Simulation summary

LDA predicts that wurtzite BN has a Hill shear modulus of 402.6 GPa, a VRH Young's modulus of 905.5 GPa, a C11 of 985.4 GPa, a C12 of 147.2 GPa and a C13 of 65.48 GPa. Measurements on BN (cubic, F-43m) find a shear modulus of 405 GPa (polycrystal, 298 K). Measurements on BN (h-BN, P63/mmc) find a Young's modulus of 84 GPa (ceramic, 298 K).
PBE gives Bi (P4/nmm) an atomic volume of 35.2 Å3/atom. Experimentally, Bi (R-3m) has a volume of 35.39 Å³/atom (diffraction).
r2SCAN gives LaSc3 (Fm-3m) a calculated VBM–CBM gap of 0.00 eV.
PBEsol0 gives AlGa2BAs4 (Pm) ([100] axis strained uniaxially by +0.75%) a calculated direct band gap of 1.989 eV.
rSCAN gives Hf3Ta2 (P3m1) a near-Fermi-level density of states (DOS, window half-width ≈ 0.2 eV) of 1.203 states/eV per atom.
r2SCAN+rVV10 gives CuF2 (Pbca) ([100] axis strained uniaxially by -1%) a net magnetic moment μ of 0.00 μB/atom.
GLLB-SC predicts that TiPbO3 (Amm2) (under biaxial strain of +1.5% in the (001) plane) has a calculated direct band gap of 3.981 eV.
PBE+D3(BJ) predicts that SnCl4 (P2/c) has an atomic volume of 27.2 Å3/atom.
PBE predicts that D023 Al3Hf (under biaxial strain of +2.25% in the (100) plane) has a near-Fermi-level density of states (DOS, window half-width ≈ 0.2 eV) of 0.284 states/eV per atom, a strain energy per atom of 11.60 meV atom⁻¹ and a mean in-plane normal stress in the tension-positive convention of 4.621 GPa.
optB88-vdW predicts that LiPbAs (P42/mmc) has a near-Fermi-level density of states (DOS, window half-width ≈ 0.2 eV) of 0.190 states/eV per atom.
HSEsol predicts that AgCrS2 (R3m) has a calculated VBM–CBM gap of 1.77 eV.
rev-vdW-DF2 predicts that ordered ZrSe0.75Te1.25 (Pm) (using the Mo4Se3Te5 cell parameters) has a calculated VBM–CBM gap of 0.00 eV.
PBE gives NiPtGe2 (Pmc2_1) (under biaxial strain of +2.4% in the (001) plane) a lattice constant a of 3.694 Å, a lattice parameter b of 6.220 Å, a lattice parameter c of 5.458 Å, a calculated density of 10.57 g/cm3, a mean nearest-neighbor separation of 2.438 Å and a minimum first-shell coordination distance d_min of Ni of 2.421 Å.
LDA predicts that Ti2BiNaO6 (P4mm) (remark: without LO-TO splitting) has a highest phonon wavenumber at q = 0 (without LO–TO splitting) of 817 cm-1.
PET-OMAD-S (machine-learned potential) gives B3NPAs (P3m1) (remark: without LO-TO splitting) a highest phonon wavenumber at q = 0 (without LO–TO splitting) of 950 cm-1.
SevenNet-l3i5 (machine-learned potential) gives Ag2Sb8O21 (C2/m) a wavenumber of the lowest-lying optical phonon at the Brillouin zone centre (negative if imaginary) of 46.44 cm-1.
PBEsol predicts that B2 AuCd (Pm-3m) (+0.8% biaxial strain in the (001) plane) has an atomic volume of 18.3 Å3/atom. In experiments on unstrained AuCd (Pm-3m), the volume is 18.30 Å³/atom (diffraction).
vdW-DF-cx predicts that In2Cu3ScO6 (C2/m) (remark: doubtful) has a harmonic mean of the directional hole effective masses of 4.726 mₑ.
PBEsol predicts that YIn3Si2 (P6/mmm) has a calculated density of 5.902 g/cm3, a mean nearest-neighbor separation of 2.967 Å, a lattice parameter c of 4.785 Å and an average In-site bond length (8 nearest neighbors) of 2.898 Å.
MACE-MPA-0 (machine-learned potential) predicts that TiTaHfO6 (Imm2) has an atomic volume of 10.3 Å3/atom.
MACE-MPA-0 (machine-learned potential) gives LaYSi2O7 (C2) (remark: without LO-TO splitting) a highest phonon wavenumber at q = 0 (without LO–TO splitting) of 982 cm-1.
revPBE+D3(BJ) gives aktashite (Hg3Cu6As4S12) ([0001] axis strained uniaxially by +1.5%) an atomic volume of 19.7 Å3/atom. In the lab, unstrained Hg3Cu6As4S12 (R3) shows a volume of 20.31 Å³/atom (diffraction).
MACE-MPA-0 (machine-learned potential) predicts that rutile GeO2 has a K0 of 204 GPa. In experiments on GeO2 (P42/mnm), the bulk modulus is 257.6 GPa (rutile, ultrasonics).
PBE predicts that Ti3TaSi8 (Cm) has a near-Fermi-level density of states (DOS, window half-width ≈ 0.4 eV) of 0.334 states/eV per atom.